DFT results

Compound & Symmetry & System & Theory & Remark & Result & observed \\
\hline
BiTaO4 & C2/c & - & PBEsol & - & relative energy vs. the Cmmm polymorph -139.9 meV per atom & - \\
Al$_{3}$Ta$_{2}$Sc$_{2}$ & P6/mmm & (0001) plane strained biaxially by -1% & PET-OMat-S (machine-learned potential) & - & cell volume per atom 18.0 A^3/atom & - \\
β-GaCo & - & under uniaxial strain of +1.6% in the [111] direction, other dimensions fixed & PBEsol & - & calculated band gap 0.00 eV & - \\
wolframite nickel tungsten oxide & - & -1.5% uniaxial deformation along [001] & PBEsol & - & largest local magnetic moment (spin contribution) 1.541 μB; strain energy E$_{s}$ 1.867 meV per atom; uniaxial tensile stress (negative in compression) -3.608 GPa & NiWO4 (P2/c): ordered moment = 2.25 μB (for Ni, by neutron diffraction, on a single crystal) \\
ZrHfN$_{2}$ & P4/mmm & - & optB88-vdW & - & formation energy -2.16 eV per atom & - \\
Fe4Ni & Fmmm & +2% biaxial strain in the (001) plane & EAM (force field) & - & strain energy E$_{s}$ 10.47 meV per atom; mean in-plane stress σ$_{∥}$ (positive = tensile) 7.199 GPa & - \\
scandium monophosphide & P6$_{3}$/mmc & - & PBEsol & doubtful & average DOS within approximately ±0.2 eV of the Fermi level 0.075 states/eV per atom & - \\
carbon & R$\bar{3}$ & - & HSE06@PBE & - & calculated direct gap E$_{g}$,dir 5.981 eV & C (diamond, Fd-3m): smallest direct gap = 7.0 eV (approximate, optical spectrum threshold) \\